How well do first-principles methods describe HfRh (Pm-3m)?

Volume
- calculated, MACE-MPA-0 (a learned potential that was trained on PBE), at its own relaxed structure and not DFT's: 17.53 Å³/atom
- calculated, DFT-LDA: 16.44 Å³/atom
- calculated, DFT (PBE): 17.55 Å³/atom
- calculated, HSE06 hybrid DFT: 17.22 Å³/atom
- calculated, SCAN: 16.84 Å³/atom
- calculated, DFT (PBEsol): 16.89 Å³/atom
- calculated, optB88-vdW: 17.34 Å³/atom
- calculated, PBE0: 17.29 Å³/atom
- calculated, revTPSS: 16.88 Å³/atom
- calculated, MACE-MPA-0 (machine-learned potential): 17.53 Å³/atom
- calculated, PBE+D3: 17.04 Å³/atom
- calculated, r2SCAN meta-GGA: 17.22 Å³/atom
- calculated, PET-OMat (a learned potential that was trained on PBE), at its own relaxed structure and not DFT's: 17.45 Å³/atom
- calculated, vdW-DF-cx: 16.88 Å³/atom
- measured: 16.80 Å³/atom (diffraction)

Lattice constant a
- calculated, revPBE: 3.291 Å
- calculated, PBE0: 3.258 Å
- calculated, vdW-DF2: 3.339 Å
- calculated, DFT (PBE): 3.271 Å
- calculated, rVV10: 3.291 Å
- calculated, LAK: 3.295 Å
- calculated, HSE06 hybrid DFT: 3.244 Å
- calculated, B3LYP: 3.29 Å
- calculated, DFT-LDA: 3.204 Å
- calculated, optB88-vdW: 3.261 Å
- calculated, BLYP: 3.315 Å
- calculated, DFT (PBEsol): 3.229 Å
- calculated, r2SCAN meta-GGA: 3.251 Å
- calculated, optB86b-vdW: 3.245 Å
- measured: 3.227 Å (CsCl type, X-ray diffraction)

Formation energy
- calculated, r2SCAN0: -1.081 eV/atom
- calculated, revTPSS: -0.816 eV/atom
- calculated, rev-vdW-DF2: -0.843 eV/atom
- calculated, DFT (PBE): -0.823 eV/atom
- calculated, DFT-LDA: -0.84 eV/atom
- calculated, vdW-DF-cx: -0.837 eV/atom
- calculated, DFT (PBEsol): -0.818 eV/atom
- calculated, HSE06 hybrid DFT: -0.983 eV/atom
- calculated, HSE06+D3: -1.001 eV/atom
- calculated, B3LYP: -1.002 eV/atom
- calculated, r2SCAN meta-GGA: -0.893 eV/atom
- calculated, PBE0: -0.995 eV/atom
- calculated, RPBE: -0.82 eV/atom
- calculated, PET-OMat (a learned potential that was trained on PBE), at its own relaxed structure and not DFT's: -0.833 eV/atom
- measured: -191.6 kJ/mol, or -0.9929 eV/atom (formation enthalpy, experimental value quoted from Topor and Kleppa)